Computed values

TiNb₄Mo₃ (Pmmm, orthorhombic) by DFT (r2SCAN) => elongation of the equilibrium shape 1.01, flatness of the equilibrium shape 1, mean surface energy of the equilibrium shape 2.60 J/m², formation energy of a 5 nm particle 0.256 eV per atom, sphericity of the equilibrium shape 0.96
ZnBeTe₂ (I-42d, tetragonal) by DFT (r2SCAN) => bulk modulus 54 GPa
C36 MgNi₂(0001) surface (P6₃/mmc, hexagonal) by DFT (r2SCAN) => surface energy 1.9 J/m²
PtB (R-3m, rhombohedral), dilute-limit Pd incorporation by DFT (r2SCAN) => heat of solution of Pd on Pt's site -0.14 eV, heat of solution of Pd on Pt's site at saturation 0.39 eV, change of volume by one atom of Pd on Pt's site -0.9 Å³, binding energy of Pd on Pt's site with a vacancy 0.08 eV
Y₅Al₂Sn (I4/mcm, tetragonal) by r2SCAN+rVV10 (remark: the magnetic order is undecided) => net magnetic moment 0.1 μB per atom
Mg3Mn5O4(BO3)4 (P1) by r2SCAN+U => bulk modulus 134 GPa
SmCo4Sn6 (I-42m), (101) surface by r2SCAN+rVV10 => surface energy 1.2 J/m²
Sr₅In₃ (I4/mcm, tetragonal) by DFT (r2SCAN) => volume 40 Å³ per atom [observed: volume 39.25 Å³/atom (diffraction)]
Pd₃Cu (R-3m, rhombohedral) by DFT (r2SCAN) => density 11.19 g/cm³, cohesive energy 4.08 eV/atom, states at Fermi level 0.975 per eV per atom
BaGa₂As₂ (P2₁/c, monoclinic) by r2SCAN+rVV10 => energy of the cheapest swap of two unlike atoms 2.53 eV
LaNiIn (P-62m) by DFT (r2SCAN) => mean energy of a set of vacancies 1.39 eV
ordered SrSe₀.₅S₀.₅ (R-3m, rhombohedral) by a fit to the RPA's screening (on r2SCAN's bands) => inverse range of the screening 1.23 Å⁻¹
Ag₂CdSnTe₂Se₂ (C2, monoclinic) by r2SCAN+rVV10 => share of the equilibrium shape on its main form of face 36 %, flatness of the equilibrium shape 1.019
ordered Sc₀.₂₅Ga₀.₇₅N (Cm, monoclinic) by DFT (r2SCAN) => electronic permittivity by r2SCAN 5.78
ScGa₈V₇O₂₄ (P-3m1, trigonal) by r2SCAN+U => bulk modulus 214 GPa
HgInPSe (R3m, rhombohedral) by r2SCAN+rVV10 => density 6.54 g/cm³, energy above competing phases 29 meV/atom, cohesive energy 2.71 eV/atom
Ni2GaGe3 (C2221), (011) surface, no spin by DFT (r2SCAN) => surface energy 1.1 J/m²
Ba4MgAg3 (Pmm2) by DFT (PBEsol) => bulk modulus 22 GPa
Mn₃Co₄Si(110) surface (Im-3m, cubic), slab: large by DFT (r2SCAN) => adsorption energy of O by r2SCAN -1.085 eV
Ti₃N₂ (P-3m1, trigonal) by DFT (r2SCAN) (remark: the magnetic order is undecided) => largest atomic moment 0.17 μB, magnetisation 0.12 T, size of the spin polarisation at Fermi level 2 %
MgZn₂S₃ (Imm2, orthorhombic) by hybrid DFT (HSE06) => volume 21 Å³ per atom
Hf₄PdC₃ (P6₃/mmc, hexagonal) by DFT (r2SCAN) => net magnetic moment 0.0 μB per atom
La₃PtSn(102) surface (Pnma, orthorhombic) by DFT (r2SCAN) => surface energy 0.9 J/m²
Fe₂Pd₅ (I4/mmm, tetragonal) by DFT (r2SCAN) (remark: the magnetic order is undecided) => largest atomic moment 3.35 μB, magnetisation 0.93 T, size of the spin polarisation at Fermi level 54 %, lead of parallel spins over the best other order 0.0 meV per magnetic atom